monoclinic Ag3O4V
functional: GGA-PBE
volume per atom: 15.4 A^3/atom
experiment: volume = 14.55 Å³/atom (153 K, diffraction)

Bi2CsO4Rb [C2, monoclinic]
functional: r²SCAN
volume per atom: 23.1 A^3/atom

CsCrBr2Cl2 [C2/c]
functional: GGA-PBE
volume per atom: 41.2 A^3/atom

Ba3Zr3O6N2 [C2/m]
functional: r²SCAN
volume per atom: 15.6 A^3/atom

AuO [I41/a, tetragonal]
functional: r2SCAN+rVV10
volume per atom: 15.4 A^3/atom

F6NaRbZr [F-43m, cubic]
functional: r2SCAN0
volume per atom: 17.5 A^3/atom

cubic Bi2Pt
functional: r²SCAN
volume per atom: 25.9 A^3/atom
experiment: volume = 25.09 Å³/atom (diffraction)

Ca2Fe3NiAs4 [Ibam]
functional: r²SCAN
volume per atom: 18.1 A^3/atom

GeP2Sr [I-42d, tetragonal]
functional: r2SCAN+rVV10
volume per atom: 23.9 A^3/atom

InMg2NaSe4 [R-3m, rhombohedral]
functional: r2SCAN+rVV10
volume per atom: 24.8 A^3/atom

NbVF7 [Cmcm]
functional: r2SCAN+U
volume per atom: 13.8 A^3/atom

AgBr6PtRb2 [I4/mmm, tetragonal]
functional: HSEsol
volume per atom: 29.6 A^3/atom

AlB2Cr2 [Pmmn, orthorhombic]
functional: GGA-PBE
volume per atom: 9.5 A^3/atom

Cl5I3SiTa [Pm, monoclinic]
functional: r2SCAN+rVV10
volume per atom: 34.2 A^3/atom

Mo3RbTe3 [P63/m, hexagonal]
functional: r2SCAN+rVV10
volume per atom: 27.6 A^3/atom

Bi2O7Se2Th3 [R-3m, rhombohedral]
functional: r2SCAN+rVV10
volume per atom: 18.2 A^3/atom